First-principles data

Crystal & Space group & System & Theory & Result & experiment \\
\hline
Hf3N4 & I4/mmm & - & r²SCAN & volume 12.6 Å³ per atom & Hf3N4 (I-43d): volume = 10.75 Å³/atom (diffraction) \\
triclinic Cs₄Cd₆S₉ & No. 1 & - & r2SCANh & theoretical least direct gap 2.86 eV; density 4.37 g/cm³; energy above competing phases 33 meV/atom & - \\
Zr3As & P42/n & no spin & r²SCAN & density 6.97 g/cm³; cohesive energy 5.82 eV/atom; states at Fermi level 0.677 per eV per atom & - \\
ilmenite-type potassium metaantimonate & - & - & r²SCAN & bulk modulus 77 GPa & - \\
tetragonal La₆Zn₂O₆Te₂Se₃ & No. 119 & - & HSEsol & energy of formation -2.76 eV per atom & - \\
orthorhombic HfTi₂N₃ & No. 62 & - & r²SCAN & net moment 0.00 μB per atom & - \\
tetragonal Sm₅Pt₂Bi & No. 140 & - & r²SCAN & bulk modulus 64 GPa & - \\
monoclinic tellurium pentoxide & No. 4 & - & r²SCAN & shear modulus 45 GPa; Young's modulus 105 GPa & - \\
KF & F-43m & - & r²SCAN & volume 25.2 Å³ per atom & KF (Fm-3m): volume = 19.11 Å³/atom (diffraction) \\
monoclinic Al₄H₆C₃(BP₄O₁₆)(PO₄) & No. 4 & - & HSE06 & net moment 0.00 μB per atom & - \\
orthorhombic Tl₂UCl₅ & No. 62 & - & HSE06 & theoretical band gap 2.50 eV & - \\
LiTiTa3N5 & Cmcm & (011) surface & r²SCAN & surface energy 2.39 J/m² & - \\
orthorhombic CaZnGeO₄ & No. 62 & - & r²SCAN & shear modulus 45 GPa; Young's modulus 119 GPa & - \\
tetragonal SrCuSF & No. 129 & - & r²SCAN & energy of formation -2.31 eV per atom & - \\
cubic OsSeS & No. 198 & - & HSE06 & theoretical band gap 0.88 eV & - \\
L12 scandium trialuminide & - & - & r²SCAN & surface energy of the lowest termination of the easiest face 1.35 J/m²; work function of the lowest termination of the easiest face 4.39 eV & - \\